Calculated properties

* trigonal Al₃Y₉SO₂ (space group #164), uniaxially strained by +1.5% along [0001]: r2SCAN unit cell dimension a 6.830 angstrom, length of lattice vector c 8.529 angstrom, ρ_calc 4.554 g/cm³, mean NN distance 2.592 angstrom, shortest Al–neighbor distance in the first coordination shell 3.415 angstrom, first-shell Al bond distance (max.) 3.507 angstrom
* rhombohedral Hg₄SeS (space group #166): r2SCAN formation energy from the elements 0.0 eV/atom
* cubic Cu₄CoW (space group #216): WC total magnetic moment per atom 0.1 Bohr magnetons per atom
* orthorhombic Al₃Au₃Zr₂Sc (space group #38): PBEsol V/N 18 A^3/atom
* orthorhombic V₃GeN (space group #63), biaxial ε∥ = +2.4%, (001) plane: CHGNet 0.3.0 (machine-learned potential) E(ε) − E(0) 4.414 meV per atom, mean in-plane stress (negative in compression) 2.585 GPa
* Hf4WN4 (space group I4/m): PBEsol V/N 12 A^3/atom
* C8H6N2O2Se4 (space group P-1): N12-SX calculated direct band gap 1.346 eV
* CsPbBr3 (space group P4/mbm), -3% uniaxial strain along [001]: PBEsol hole eff. mass (directional harmonic avg.) 0.168 mₑ, E(ε) − E(0) 5.598 meV per atom, axial stress under uniaxial loading (tensile positive) -1.570 GPa [expt.: unstrained CsPbBr3 (Pnma): hole mass = 0.24 m_e (single crystal, angle-resolved photoelectron spectroscopy)]